With HISS, we obtain for neutral antisite S on the Se sublattice (site 7 of 7) in In₈Se₇S (P3m1) (periodic cell with 48 atoms) a calculated largest Eg near the Fermi energy of 1.514 eV and a calculated energy separation between the highest filled and lowest empty states of 1.514 eV.

With DFT (PBEsol), we obtain for a neutral C-site vacancy in beta-RbCO₂ (periodic cell with 32 atoms) a calculated largest Eg near the Fermi energy of 1.848 eV and a calculated energy separation between the highest filled and lowest empty states of 1.848 eV.

With DFT (PBEsol), we obtain for a neutral Zn-site vacancy (site 1 of 2) in Zn₂HgCd₂Te₅ (Cm) (periodic cell with 30 atoms) (remark: doubtful: it relaxed to a cell whose proportions differ from the given one's by over 8%) a calculated largest Eg near the Fermi energy of 0.382 eV and a calculated energy separation between the highest filled and lowest empty states of 0.000 eV.

Calculations on an Ag atom occupying a Hg lattice site in HgO (C2/c) (1 of 18 replaced) with HSEsol yield a calculated largest Eg near the Fermi energy of 1.535 eV, a calculated energy separation between the highest filled and lowest empty states of 1.535 eV, a total spin moment ms of the cell of 1 Bohr magnetons and a maximum local spin moment of 0.456 Bohr magnetons. Experimentally, undoped HgO (montroydite, Pnma) has a band gap of 1.9 eV.

With r2SCAN+D4, we obtain for a neutral Zn vacancy in CdZnIn4O8 (R3m) (56-atom cell) a calculated largest Eg near the Fermi energy of 1.007 eV and a calculated energy separation between the highest filled and lowest empty states of 0.000 eV.

With HSE06 hybrid DFT, we obtain for a Sn atom occupying a Bi lattice site (site 1 of 2) in InBi₃Te₆ (Cmc2₁) (1 of 12 replaced) a calculated largest Eg near the Fermi energy of 0.557 eV and a calculated energy separation between the highest filled and lowest empty states of 0.000 eV.

Calculations on an Al atom occupying a Zn lattice site (site 1 of 3) in Zn₃Mg₃S₄Se₂ (Cm) (11.1% Al-doped) with HSE06 hybrid DFT (remark: doubtful: the k-mesh, or the interpolation on it, may be too coarse) yield a calculated largest Eg near the Fermi energy of 3.254 eV.

Calculations on a neutral Br-site vacancy (4-fold site) in Tl₂Na₃Br₅ (C2/m) (periodic cell with 30 atoms) with HSE06 hybrid DFT yield a calculated largest Eg near the Fermi energy of 2.915 eV, a calculated energy separation between the highest filled and lowest empty states of 0.688 eV, a total spin moment ms of the cell of 1 Bohr magnetons and a maximum local spin moment of 0.138 Bohr magnetons.

With LC-ωPBE, we obtain for a W atom occupying a Si lattice site in zircon (ZrSiO₄) (1 of 6 replaced) (remark: doubtful) a calculated largest Eg near the Fermi energy of 7.885 eV. Experiment gives undoped ZrSiO4 (body-centred tetragonal, I41/amd) a band gap of 6.5 eV (approximate).

With SOGGA11, we obtain for a Si atom occupying a Ge lattice site (5-fold site) in Cu₃Na₂Ge₄O₁₂ (P1̄) (1 of 8 replaced) (remark: not the ground state; doubtful: the cells may differ in a second way, such as a distortion that only some of them made, so their differences needn't come from the stated change) a calculated largest Eg near the Fermi energy of 1.416 eV and a calculated energy separation between the highest filled and lowest empty states of 0.213 eV.

Calculations on a S atom occupying an O lattice site in Ca₃SiO (Imma) (25% S-doped) with r2SCAN meta-GGA yield a calculated largest Eg near the Fermi energy of 0.814 eV and a calculated energy separation between the highest filled and lowest empty states of 0.814 eV. As measured, undoped Ca3SiO (Imma) has a band gap of 0.87 eV (powder, diffuse reflectance).

Calculations on Pb₆S₄SeTe (Cm) with rVV10 yield a calculated largest Eg near the Fermi energy of 0.776 eV and a calculated energy separation between the highest filled and lowest empty states of 0.776 eV.

With DFT (PBEsol), we obtain for a Ge atom occupying an Al lattice site (4-fold site) in TiAl₄O₈ (C2/m) (1 of 12 replaced) a calculated largest Eg near the Fermi energy of 2.624 eV and a calculated energy separation between the highest filled and lowest empty states of 0.205 eV.

Calculations on a Na atom occupying a Sr lattice site in Bi₂SrO₄ (C2/m) (1 of 4 replaced) with vdW-DF2 yield a calculated largest Eg near the Fermi energy of 2.419 eV and a calculated energy separation between the highest filled and lowest empty states of 0.243 eV.

Calculations on a Mo atom occupying a Si lattice site in pyrochlore-type In₂Si₂O₇ (1 of 8 replaced) with HSE06 hybrid DFT yield a calculated largest Eg near the Fermi energy of 1.556 eV, a calculated energy separation between the highest filled and lowest empty states of 1.556 eV, a total spin moment ms of the cell of 2 Bohr magnetons and a maximum local spin moment of 1.223 Bohr magnetons.

Calculations on an Au atom occupying a Ta lattice site in ferroelectric TaLiO₃ (R3c) (1 of 14 replaced) with HSE06 hybrid DFT yield a calculated largest Eg near the Fermi energy of 3.514 eV and a calculated energy separation between the highest filled and lowest empty states of 3.514 eV. When undoped TaLiO3 (R3c) is measured, the band gap is 4.53 eV (powder, diffuse reflectance).